Within r2SCAN, Hf$_2$Ir$_3$ (space group I4/mmm) is found to have a mass per unit volume of 18.35 g/cm³, an average nearest-neighbor distance of 2.714 Å, a lattice constant a of 3.319 Å and an average bond length from Ir to its 14 closest atoms of 2.995 Å.

Within PBEsol, Fe$_6$ScAlN (space group P4/mmm) (superlattice period 2 + 2) is found to have a mass per unit volume of 6.964 g/cm³, an average nearest-neighbor distance of 2.183 Å, a lattice constant a of 3.746 Å, a c-axis lattice parameter of 14.31 Å, an average bond length from Sc to its 12 closest atoms of 2.670 Å and an average bond length from Al to its 12 closest atoms of 2.555 Å.

Within r2SCAN, cubic trivanadium silicide is found to have a mass per unit volume of 5.870 g/cm³, an average nearest-neighbor distance of 2.408 Å, a lattice constant a of 4.678 Å and an average bond length from V to its 14 closest atoms of 2.718 Å. When it is measured, the density is 5.74 g/cm³ (cubic) and a = 4.71 Å.

Within r2SCAN, SnGeSe4 (space group P2221) (2 + 2 superlattice) is found to have a mass per unit volume of 4.627 g/cm³, an average nearest-neighbor distance of 2.428 Å, a lattice constant a of 6.036 Å, a lattice parameter b of 10.04 Å, a c-axis lattice parameter of 6.005 Å and an average bond length from Ge to its 4 closest atoms of 2.374 Å.

Within HSE06, FrCsPtH$_2$ (space group I4mm) (superlattice period 1 + 1) is found to have a mass per unit volume of 6.628 g/cm³, an average nearest-neighbor distance of 2.283 Å, a lattice constant a of 4.524 Å, a c-axis lattice parameter of 13.54 Å, an average bond length from Fr to its 5 closest atoms of 3.213 Å and an average bond length from Cs to its 5 closest atoms of 3.218 Å.

InAl$_2$NP$_2$ (space group P3m1) was studied in r2SCAN, where its mass per unit volume equals 3.638 g/cm³, its average nearest-neighbor distance equals 2.166 Å, its lattice constant a equals 3.758 Å, its c-axis lattice parameter equals 9.135 Å and its average bond length from P to its 4 closest atoms equals 2.361 Å.

Zn$_2$SnGeAs$_4$ (space group I$\bar{4}$) (superlattice period 1 + 1) was studied in HSE06 (remark: doubtful: a label or description may not fit the structure that was computed), where its mass per unit volume equals 5.360 g/cm³, its average nearest-neighbor distance equals 2.475 Å, its lattice constant a equals 5.787 Å, its c-axis lattice parameter equals 11.50 Å, its average bond length from Sn to its 4 closest atoms equals 2.606 Å and its average bond length from Ge to its 4 closest atoms equals 2.448 Å.

LaYAs$_2$Te$_2$ (space group Pmc2$_1$) (superlattice period 1 + 1) was studied in r2SCAN, where its mass per unit volume equals 6.383 g/cm³, its average nearest-neighbor distance equals 2.941 Å, its lattice constant a equals 4.124 Å, its lattice parameter b equals 4.256 Å, its c-axis lattice parameter equals 18.76 Å and its average bond length from Y to its 9 closest atoms equals 3.176 Å.

CuPdAu$_2$Ni$_2$Sn$_4$ (space group P3m1) (superlattice period 1 + 1) was studied in r2SCAN, where its mass per unit volume equals 10.67 g/cm³, its average nearest-neighbor distance equals 2.642 Å, its lattice constant a equals 4.358 Å, its c-axis lattice parameter equals 10.94 Å, its average bond length from Pd to its 11 closest atoms equals 2.799 Å and its average bond length from Cu to its 11 closest atoms equals 2.754 Å.

Within HSE06, MgZnO$_2$ (space group P3m1) (superlattice period 1 + 1) is found to have a mass per unit volume of 4.255 g/cm³, an average nearest-neighbor distance of 1.975 Å, a lattice constant a of 3.266 Å, a c-axis lattice parameter of 5.141 Å, an average bond length from Zn to its 4 closest atoms of 1.984 Å and an average bond length from Mg to its 4 closest atoms of 1.970 Å.

AuAlSn (space group P4$_2$/mmc) (superlattice period 1 + 1) was studied in PBEsol, where its mass per unit volume equals 8.837 g/cm³, its average nearest-neighbor distance equals 2.756 Å, its lattice constant a equals 4.436 Å, its c-axis lattice parameter equals 6.543 Å, its average bond length from Al to its 4 closest atoms equals 2.756 Å and its average bond length from Sn to its 4 closest atoms equals 2.756 Å.

Within r2SCAN, NaLiTi$_2$S$_4$ (space group P2/m) (superlattice period 1 + 1) is found to have a mass per unit volume of 3.074 g/cm³, an average nearest-neighbor distance of 2.522 Å, a lattice constant a of 6.037 Å, a lattice parameter b of 3.479 Å, a c-axis lattice parameter of 6.529 Å and a conventional unit cell angle β of 90.09 °.